At the PBEsol level, β-cristobalite silicon(IV) oxide in I-42d (remark: doubtful) shows a frequency of the lowest Γ-point optical mode (negative values denote imaginary frequencies) of 125.5 1/cm, an orientation-averaged linear thermal expansion coefficient αL(300 K) of 11.47 ×10⁻⁶ K⁻¹, a linear thermal expansion coefficient perpendicular to the c axis at room temperature of 17.76 ×10⁻⁶ K⁻¹ and a linear thermal expansion coefficient parallel to the c axis at room temperature of -1.107 ×10⁻⁶ K⁻¹. In the lab, SiO2 (amorphous) shows a linear thermal expansion coefficient of 0.5 10⁻⁶/K (300 K). In the lab, SiO2 (low quartz, P3121) shows a linear thermal expansion coefficient of 14 10⁻⁶/K (along c, 273 to 833 K). In the lab, SiO2 (quartz, P3121) shows a linear thermal expansion coefficient of 14 10⁻⁶/K (in the basal plane, 273 to 373 K). According to HSE06, Zr3Sb in Pm-3m (in the Ti3Sb lattice) has an average DOS within approximately ±0.2 eV of the Fermi level of 1.152 states/eV per atom and an avg. Fermi velocity vF of 3.612 10⁵ m/s. At the PBEsol level, Fe (elemental iron) in Fm-3m (at 5 gigapascals) (remark: doubtful) shows a computed energy band gap of 0.00 eV. Experimentally, Fe (Im-3m) at ambient pressure has a band gap of 0 eV (a metal, no gap). At the BEEF-vdW level, MgP4 in P21/c shows a cell volume per atom of 20.0 Å³ per atom. In experiments on it, the volume is 19.46 Å³/atom (diffraction). At the rev-vdW-DF2 level, SnSrTl2Te4 in I-42m shows a frequency of the lowest Γ-point optical mode (negative values denote imaginary frequencies) of 17.67 1/cm. At the RS-DDH level, In2RbKAs2O in Cm shows a computed energy band gap of 1.63 eV. According to BEEF-vdW, Au2Nb3Hf3 in R32 has an average DOS within approximately ±0.4 eV of the Fermi level of 0.762 states/eV per atom and an energy of mixing ΔE_mix (reference states: Nb3Au and Hf3Au, both in space group Pm-3n) of -52.97 meV/atom. According to rVV10, ZrPt2S3Se3 in P3m1 has a C44 of 20.78 GPa and a VRH Poisson's ratio of 0.231. According to r2SCAN, Ga2ZnGeN4 in Pmm2 has a cell volume per atom of 11.4 Å³ per atom. At the r2SCAN level, Ag2BaSiSe2S2 in Fmm2 shows an average electron effective mass of 0.21 m_e. According to PBEsol, Rh3Zn in P63/mmc has a phonon-limited basal-plane resistivity at room temperature of 29.29 μΩ cm, a phonon-limited resistivity along the c axis at room temperature of 61.16 μΩ cm, an electron-phonon coupling parameter of 0.571 and an electronic mean free path at room temperature of 3.407 nm. At the PET-MAD-S 1.6 (machine-learned potential) level, Ir4PdAuZn6 in I4/mmm (+1% uniaxial strain along [001]) shows a cell volume per atom of 13.9 Å³ per atom.